crystal; space group; case; functional; remark; result; measured
elpasolite Cs2NaYBr6; Fm-3m; (001) biaxial strain, ε = -0.8%; PET-OMat-S (machine-learned potential); -; "elastic strain energy 0.499 meV per atom; average in-plane normal stress (+ tensile, − compressive) -0.274 GPa"; -
Mo10B4AsP; I422; uniaxial [100] strain of +2%; HSE06; -; "electronic DOS in a window of about ±0.4 eV centered on the Fermi energy 0.540 states/eV per atom; elastic strain energy 5.115 meV per atom; uniaxial stress (tension positive) 6.214 GPa"; -
TiCoIrAg; P4_222; -; r2SCAN; doubtful; V/N 15 Å³ per atom; -
Sc5MnPd4; P4/mmm; spins alternating (100) planes; HSE06; -; calculated E_gap 0.0 eV; -
TiTaNiCu2; P4/nmm; (110) biaxial strain, ε = -2.4%; EAM (force field); doubtful: it relaxed to a cell whose proportions differ from the given one's by over 8%; V/N 14 Å³ per atom; -
NaMgSbI6; P312; -; AM05; -; mh* (harmonic average over directions) 1.211 m_0; -
Cu2Se; Pn-3m; -; CHGNet 0.3.0 (machine-learned potential); -; incompressibility 83 GPa; -
NbMoAl6; P4/mmm; -; rVV10; -; electronic DOS in a window of about ±0.2 eV centered on the Fermi energy 0.502 states/eV per atom; -
BaPbAu2As2; P-3m1; (11-20) biaxial strain, ε = +0.8%; r2SCAN; -; "electronic DOS in a window of about ±0.2 eV centered on the Fermi energy 0.147 states/eV per atom; elastic strain energy 0.904 meV per atom; average in-plane normal stress (+ tensile, − compressive) 0.763 GPa"; -
Ti4Mn3Pd; P4/mmm; -; PBEsol; -; formation enthalpy -0.4 eV per atom; -
Zn3CuSe4; P-43m; -; PBEsol; -; V/N 22 Å³ per atom; -
Zn4P6N12S; I-43m; uniaxially strained by -4.5% along [111], zero transverse strain; HSE06; -; calculated direct gap Eg,dir 6.103 eV; -
NaNCO; R3m; (0001) biaxial strain, ε = +1.2%; PBEsol; -; calculated direct gap Eg,dir 4.554 eV; -
CdCoAl4O8; F-43m; -; revTPSS; -; net magnetic moment μ 0.2 Bohr magnetons per atom; -
PbGe3; I-42d; -; PBEsol; -; formation enthalpy 0.2 eV per atom; -
SrSnO3; Imma; -; mBJ; -; electron effective mass m* 0.37 m_0; -
C9H8ClNO3; P-1; -; evGW0@r2SCAN; -; calculated E_gap 6.0 eV; -
KScS2; P6_3/mmc; -; LDA; -; static dielectric constant κ 14; -
ordered MgSe0.125Te0.875; Fmm2; (100) biaxial strain, ε = +1.5%; r2SCAN; -; "mh* (harmonic average over directions) 0.715 m_0; elastic strain energy 3.001 meV per atom; average in-plane normal stress (+ tensile, − compressive) 0.988 GPa"; -
MoPt4Ni3; I4/mmm; external pressure of 1.5 GPa; PBEsol; -; calculated E_gap 0.0 eV; -
L12 Fe3Ga; Pm-3m; uniaxial [111] strain of +1.5%; PBEsol; -; V/N 12 Å³ per atom; unstrained Fe3Ga (Pm-3m): volume = 12.45 Å³/atom (diffraction)
ordered Co2Si0.5Ge0.5; Pmc2_1; -; PBEsol+DMFT; -; "largest local d moment surviving at long times in the paramagnet 0.302 μ_B; maximum equal-time d-shell moment 1.417 μ_B; quasiparticle mass enhancement 1.586"; -
Sc5RuPd4; P4/mmm; -; r2SCAN; -; "c33 187.0 GPa; c44 47.55 GPa; Poisson's ratio from the Hill-averaged bulk and shear moduli 0.328; longitudinal acoustic velocity (polycrystalline average) 5.191 km s⁻¹; vt (polycrystal) 2.624 km s⁻¹; ΘD (elastic) 337.2 K"; -
Ba3In2O6; I4/mmm; -0.8% biaxial strain in the (001) plane; PET-OMat-S (machine-learned potential); -; "elastic strain energy 1.388 meV per atom; average in-plane normal stress (+ tensile, − compressive) -1.561 GPa"; -
MgGeO3; Pbca; (001)-plane biaxial strain: -2.25%, cell clamped out of plane; r2SCAN; -; "mh* (harmonic average over directions) 6.110 m_0; elastic strain energy 11.12 meV per atom; average in-plane normal stress (+ tensile, − compressive) -7.389 GPa"; -
TiZnAu; I4mm; -; PBEsol; -; net magnetic moment μ 0.2 Bohr magnetons per atom; -
LaTaO4; Pbca; -; r2SCAN+SOC; -; calculated direct gap Eg,dir 3.219 eV; -
CrIr2Ge; Fm-3m; -; PET-OMat-S (machine-learned potential); without LO-TO splitting; top zone-centre optical mode 237 cm-1; -
Y4Ag3Cd; P4/mmm; -; r2SCAN; -; electronic DOS in a window of about ±0.2 eV centered on the Fermi energy 0.632 states/eV per atom; -
ScHfNO2; I2_12_12_1; (001) biaxial strain, ε = +1%; r2SCAN; -; electron effective mass m* 0.69 m_0; -
Y5LiIn4; P4/mmm; external pressure of 4 GPa; r2SCAN; -; "cell parameter a 3.550 Å; lattice constant c 19.53 Å; volumetric mass density 6.146 g/cm^3; average distance from each atom to its closest neighbor 3.164 Å; minimum first-shell distance around In 3.155 Å; maximum first-shell bond length around indium 4.027 Å"; -
Ge4Si5C3; P3m1; -; GFN1-xTB (tight binding); -; V/N 17 Å³ per atom; -